GGA-PBEsol predicts that AuScSe2 (P3m1, No. 156) has a ρ_calc of 6.758 g/cm³, an average distance from each atom to its closest neighbor of 2.587 Å, an a of 4.271 Å, a c of 6.218 Å and an average distance from the Sc site to its 4 nearest neighbors of 2.622 Å.
HSE predicts that Ge2HfN4 (R3m, No. 160) has a calculated band gap of 2.19 eV.
GGA-PBEsol predicts that LuF3 (P-3m1, No. 164) (under 12 GPa pressure) has a low-frequency dielectric constant of 8.8. When LuF3 (Pnma) at ambient pressure is measured, the static permittivity is 9.093 (along a, 295 K, polarized infrared reflectance).
MACE-MPA-0+D3(BJ) (machine-learned potential) gives Ca3SiSe (Imma) (-2% biaxial strain in the (001) plane) a V/N of 28.6 A^3/atom.